Calculated properties

| Compound | Space group | System | Theory | Remark | Result | experiment |
|---|---|---|---|---|---|---|
| tetragonal Ba3GeSe4 | P4/mmm, #123 | - | DFT-PBEsol | - | onset of the high-absorption region (α ≥ 10/μm) 1.445 eV; reflectance at 589 nm 36.61 %; n(589 nm) 2.890; imaginary part of the refractive index at 589 nm 1.762; n(193 nm) 1.786; imaginary part of the refractive index at 193 nm 1.719 | - |
| orthorhombic FePdB2 | Imma, #74 | alternating spin-up and spin-down (110) planes | DFT-r2SCAN | doubtful: it includes the strain energy of another functional's geometry | E − EFM (reference started ferromagnetic) -45.22 meV per Fe atom | - |
| rhombohedral Na3VTe4 | R3m, #160 | at p = 4.5 GPa | DFT-r2SCAN | doubtful: the gap is so narrow that the bands may be crossed or inverted | calculated electronic band gap 0.1 eV | - |
| tetragonal Ru12Al2Ge | I4/m, #87 | - | TM | doubtful: it includes the strain energy of another functional's geometry | heat of formation -0.1 eV/atom | - |
| rhombohedral TaRuCoAl9 | R3, #146 | - | DFT-PBEsol | - | heat of formation -0.2 eV/atom | - |
| rhombohedral HfTi2Cr2N5 | R3m, #160 | - | DFT-HSE06 | - | near-Fermi-level density of states (DOS, window half-width ≈ 0.2 eV) 0.168 states/eV per atom; spin polarisation in the vicinity of the Fermi level -10.23 %; maximum local spin moment 2.590 μ_B | - |
| orthorhombic Hf2TiVO8 | Pmmm, #47 | - | DFT-PBEsol | doubtful | near-Fermi-level density of states (DOS, window half-width ≈ 0.4 eV) 0.293 states/eV per atom | - |
| tetragonal LiO2Br | P42/ncm, #138 | (001) biaxial strain, ε = +2.4% | r²SCAN+D3(BJ) | - | strain-induced change in total energy 2.206 meV/atom; mean in-plane stress σ∥ (positive = tensile) 1.221 GPa | - |
| Li2SiSe3 | Cc | - | DFT (LDA) | doubtful | directionally averaged hole effective mass (harmonic mean) 0.606 m_e | - |
| In3GaS4Te2 | Cm | at 3 GPa | DFT-PBEsol | - | calculated electronic band gap 0.0 eV | - |
| Mo3VS8 | P-6m2 | +1.5% biaxial strain in the (0001) plane, other dimensions held | MS-B86bl | - | calculated electronic band gap 0.0 eV | - |
| monoclinic SeS | C2, #5 | - | r²SCAN+D3(BJ) | doubtful | me* 0.70 m_e | - |
| monoclinic Fe2Pt2Pd5 | C2/m, #12 | FM spin arrangement | DFT-PBEsol | - | lattice parameter along the a axis 8.629 Å; b lattice parameter 3.783 Å; cell length c 8.187 Å; ρ 13.51 g/cm3; avg. NN distance rNN 2.667 Å; β (conventional cell) 108.0 deg | - |
| Mo2S2SeTe | - | sheet | DFT-HSE06 | doubtful: two programs disagree under PBEsol | fraction of incident light absorbed by the unsupported film at 589 nm 3.520 %; fraction of incident light absorbed by the unsupported film at 193 nm 15.87 % | - |
| rhombohedral LiYbS2 | R-3m, #166 | - | DFT-PBEsol | - | mean atomic volume 19 Å^3/atom | - |
| cubic BaSrCrSnO6 | F-43m, #216 | (001) biaxial strain, ε = -1.5% | MACE-MPA-0 (machine-learned potential) | - | mean atomic volume 13 Å^3/atom | - |
| rhombohedral Mn2CrGeS6 | R3, #146 | - | MACE-MPA-0 (machine-learned potential) | - | elastic modulus C44 35.98 GPa; νH 0.268; speed of sound (longitudinal, polycrystalline) 5.171 km/s; S-wave velocity of the polycrystalline material 2.913 km/s; θD from the mean sound velocity 368.2 K | - |
| orthorhombic PSF3 | Pmn21, #31 | at p = 2 GPa | HSE06+D3 | - | lattice parameter along the a axis 6.332 Å; b lattice parameter 5.725 Å; cell length c 4.593 Å; ρ 2.394 g/cm3; avg. NN distance rNN 1.599 Å; minimum first-shell coordination distance d_min of S 1.856 Å | - |
| orthorhombic LaY2RhPd2Al3 | Amm2, #38 | uniaxially strained by -3% along [001] | DFT-r2SCAN | - | mean atomic volume 20 Å^3/atom | - |
| cubic Co3Se4 | - | - | MS2 | - | near-Fermi-level density of states (DOS, window half-width ≈ 0.4 eV) 0.740 states/eV per atom | - |
| rhombohedral CaMgPH | R-3m, #166 | - | MACE-MPA-0+D3(BJ) (machine-learned potential) | - | elastic modulus C44 47.80 GPa; νH 0.195; speed of sound (longitudinal, polycrystalline) 6.863 km/s; S-wave velocity of the polycrystalline material 4.226 km/s; θD from the mean sound velocity 532.6 K | - |
| beta-MoGe2 | I4/mmm, #139 | - | DFT-PBEsol | - | mean atomic volume 15 Å^3/atom | MoGe2 (Pnma): volume 15.65 Å³/atom (diffraction) |
| monoclinic W2NbSe6 | Cm, #8 | - | optB88-vdW | doubtful: it includes the strain energy of another functional's geometry | heat of formation -0.7 eV/atom | - |
| monoclinic HfZr2O | C2, #5 | at p = 12 GPa | DFT-r2SCAN | - | near-Fermi-level density of states (DOS, window half-width ≈ 0.2 eV) 0.528 states/eV per atom | - |